Calculated properties

Calculations on cubic Ni7MnH2 (space group Fm-3m, No. 225) with r2SCAN yield a maximum local magnetic moment of 3.77 μB, a saturation magnetization of 0.99 T, a Fermi-level spin polarization magnitude of 60 % and an energy change from FM to the most stable non-FM ordering of 42.4 meV per magnetic atom.
With r2SCAN, we obtain for triclinic AgPb2P2O8 (space group P-1, No. 2) an average volume per atom of 15.5 Å³/atom.
Calculations on triclinic TcNdB2O8 (space group P-1, No. 2) with r²SCAN+rVV10 yield a G-modulus of 23 GPa and an elastic modulus (E) of 59 GPa.
With r2SCAN, we obtain for orthorhombic CoUSi (space group Pnma, No. 62) (non-spin-polarized) an enthalpy of formation of -0.41 eV/atom.
Calculations on rhombohedral TaCuSr2O6 (space group R-3, No. 148) with PBE yield a calculated minimum direct band gap of 0.67 eV.
Calculations on triclinic RhOsSb5Se (space group P1, No. 1) with HSE06 yield a calculated bandgap energy of 0.31 eV.
Calculations on tetragonal RhPt2O4 (space group P42/mmc, No. 131) with r2SCAN (remark: the magnetic order is undecided) yield a net magnetic moment μ of 0.00 μB per atom.
Calculations on cubic KMnCl3 (potassium manganese trichloride) (space group Pm-3m, No. 221) with r²SCAN+rVV10 yield a net magnetic moment μ of 0.00 μB per atom.
Calculations on rhombohedral CdF2 (cadmium difluoride) (space group R-3m, No. 166) with r²SCAN+rVV10 yield an average volume per atom of 13.3 Å³/atom. When CdF2 (Fm-3m) is measured, the volume is 13.03 Å³/atom (diffraction).
Calculations on orthorhombic NiB4 (space group Pnnm, No. 58) with r2SCAN yield a G-modulus of 105 GPa and an elastic modulus (E) of 277 GPa.
With PBE, we obtain for LaGeTe (space group I4/mmm) a D_calc of 6.55 g/cc, an E_compound − E_competing phases of 163 meV per atom, an E_coh of 4.42 eV/atom and a D(EF) of 0.69 per eV per atom.
With r²SCAN+rVV10, we obtain for orthorhombic AuLuSe2 (space group Pnma, No. 62) a net magnetic moment μ of 0.00 μB per atom.
With DD-RSH-CAM with spin-orbit coupling, we obtain for monoclinic Hg2P2Se6 (space group C2/c, No. 15) a calculated energy by which the lowest direct gap exceeds the band gap with the DD-RSH-CAM functional of 0.00 eV.
Calculations on orthorhombic Bi4Zn3MgBa2 (space group C222, No. 21) with r²SCAN+rVV10 yield a D_calc of 7.48 g/cc, an E_coh of 2.68 eV/atom and a D(EF) of 0.042 per eV per atom.
Calculations on LiMgP (space group P-43m) with LAK yield a net magnetic moment μ of 0.00 μB per atom.
Calculations on monoclinic K2CoC2O6 (space group P21, No. 4) with r²SCAN+rVV10 yield an average volume per atom of 12.2 Å³/atom.
Calculations on NaNdSe2 (space group R-3m) with PBE (remark: 4f moments left out) yield a net magnetic moment μ of 0.00 μB per atom.
Calculations on R-phase titanium nickelide (space group P-3, No. 147) with r2SCAN yield a maximum local magnetic moment of 0.33 μB and a Fermi-level spin polarization magnitude of 28 %.
Calculations on Gd2VO4(AsO4) (space group I-4m2) with r2SCAN (remark: the magnetic order is undecided) yield a net magnetic moment μ of 0.00 μB per atom.
With r²SCAN+U, we obtain for orthorhombic MoVMgO4 (space group Imma, No. 74) an enthalpy of formation of -2.47 eV/atom.
Calculations on rhombohedral strontium monouranate with PBE yield an enthalpy of formation of -3.19 eV/atom. As measured, SrUO4 (R-3m) has a formation enthalpy of -1989.6 kJ/mol (α, 298.15 K, critically selected value from earlier measurements).
Calculations on rhombohedral diantimony tritelluride (space group R-3m, No. 166) with vdW-DF3-opt2 yield a D_calc of 6.39 g/cc, an E_compound − E_competing phases of -29 meV per atom and a D(EF) of 0.00 per eV per atom. Measurements on it find a density of 6.505 g/cm³ (trigonal).
With r2SCAN, we obtain for orthorhombic Pd2Mg (space group Immm, No. 71) a net magnetic moment μ of 0.00 μB per atom.
Calculations on UAg2Ge2 (space group I4/mmm) with PBE yield an average volume per atom of 20.0 Å³/atom.
Calculations on orthorhombic CuSi2O5 (space group Cmc21, No. 36) with r²SCAN+D4 (remark: the magnetic order is undecided) yield a maximum local magnetic moment of 0.69 μB, a saturation magnetization of 0.00 T and an energy change from FM to the most stable non-FM ordering of 0.0 meV per magnetic atom.
With r²SCAN+rVV10, we obtain for Cr2S2Cl (space group Pnma) an energy change from FM to the most stable non-FM ordering of 4.7 meV per magnetic atom.
With r2SCAN, we obtain for tetragonal AlRb3F6 (space group I4/m, No. 87) an average volume per atom of 17.3 Å³/atom.
Calculations on ThZrO4 (space group P2/c) with HSE06 yield a calculated minimum direct band gap of 6.15 eV, a D_calc of 7.94 g/cc and an E_compound − E_competing phases of 37 meV per atom.
Calculations on tetragonal TlBa2O (space group I4/mcm, No. 140) with PBE yield a net magnetic moment μ of 0.00 μB per atom.
Calculations on orthorhombic Y2Te3 (diyttrium tritelluride) (space group Pnma, No. 62) with HSE06 yield a calculated minimum direct band gap of 0.60 eV.
Calculations on tetragonal Ag2NaPO4 (space group I-42m, No. 121) with r2SCAN yield an enthalpy of formation of -1.58 eV/atom.
Calculations on triclinic InFe2O4 (space group P1, No. 1) with r²SCAN+U yield an enthalpy of formation of -1.69 eV/atom.